V8Ga41 (R-3): calculated and measured properties

### Volume
| source | value | notes |
|---|---|---|
| r2SCAN meta-GGA | 16.68 Å³/atom | calculated |
| measured | 17.03 Å³/atom | diffraction |

### Density
| source | value | notes |
|---|---|---|
| r2SCAN meta-GGA | 6.64 g/cm³ | calculated |
| measured | 6.49 g/cm³ | single crystal |